Computed values

Within PBEsol, Ni2CuAl3 (No. 99) (+1.6% [001] uniaxial strain) is found to have a lattice constant a of 3.005 Å, a lattice constant c of 8.273 Å, a density of 5.819 g/cm³, a mean distance to the nearest neighbour of 2.450 Å, a shortest distance from Ni to its first shell of neighbours of 2.386 Å and a longest distance from Ni to its first shell of neighbours of 3.005 Å.

Within PBE, A15 Nb3Rh is found to have a lattice constant a of 5.160 Å, a density of 9.225 g/cm³, a mean distance to the nearest neighbour of 2.656 Å, a shortest distance from Nb to its first shell of neighbours of 2.580 Å and a longest distance from Nb to its first shell of neighbours of 3.160 Å. Experimentally, it has a = 5.12 Å (A15).

MgCu3O4 (No. 215) (P = 8 GPa) was studied in PBE, where its lattice constant a equals 4.478 Å, its density equals 5.159 g/cm³, its mean distance to the nearest neighbour equals 1.938 Å, its shortest distance from O to its first shell of neighbours equals 1.936 Å, its longest distance from O to its first shell of neighbours equals 1.947 Å and its change in volume equals -5.307 %.

tetragonal Mo5Si3 (-0.5% biaxial strain parallel to (001)) was studied in PBE, where its lattice constant a equals 9.639 Å, its lattice constant c equals 4.933 Å, its density equals 8.174 g/cm³, its mean distance to the nearest neighbour equals 2.513 Å, its shortest distance from Mo to its first shell of neighbours equals 2.466 Å and its longest distance from Mo to its first shell of neighbours equals 3.230 Å. Experimentally, unstrained Mo5Si3 (W5Si3 type, I4/mcm) has a = 9.642, c = 4.905 Å. Experimentally, unstrained Mo5Si3 (tetragonal, I4/mcm) has a density of 8.24 g/cm³.

Within PBEsol, Li4HgGeO4 (No. 12) is found to have a lattice constant a of 12.69 Å, a lattice constant b of 2.937 Å, a lattice constant c of 5.895 Å, a density of 5.675 g/cm³, a mean distance to the nearest neighbour of 1.927 Å and a β of the conventional cell of 103.6 °.

ZrTi2TaSi8 (C222) was studied in r²SCAN, where its lattice constant a equals 4.879 Å, its lattice constant b equals 8.646 Å, its lattice constant c equals 8.404 Å, its density equals 5.551 g/cm³ and its mean distance to the nearest neighbour equals 2.562 Å.

Within PBE, α-TeO2 (P41212) is found to have a lattice constant a of 4.976 Å, a lattice constant c of 7.628 Å and a density of 5.612 g/cm³. Experimentally, TeO2 (P41212) has a = 4.808, c = 7.612 Å (X-ray diffraction) and a density of 5990 kg/m³ (tetragonal 422).

MgZnO2 (R3m) (at 12 GPa) was studied in PBE, where its lattice constant a equals 3.184 Å, its lattice constant c equals 15.46 Å, its density equals 4.467 g/cm³, its mean distance to the nearest neighbour equals 1.937 Å, its shortest distance from Zn to its first shell of neighbours equals 1.952 Å and its longest distance from Zn to its first shell of neighbours equals 1.959 Å.